Pd2In (Pnma): calculated and measured properties

Formation energy. In the lab it is -181.2 kJ/mol, or -0.6261 eV/atom (formation enthalpy, powder, 320 K, liquid-tin solution calorimetry). Calculations give -0.536 eV/atom with PBEsol, -0.567 eV/atom with r²SCAN, -0.519 eV/atom with PET-OMat-S (machine-learned potential), -0.533 eV/atom with PET-OMAD-S (machine-learned potential), -0.507 eV/atom with PBE and -0.579 eV/atom with r2SCAN+rVV10.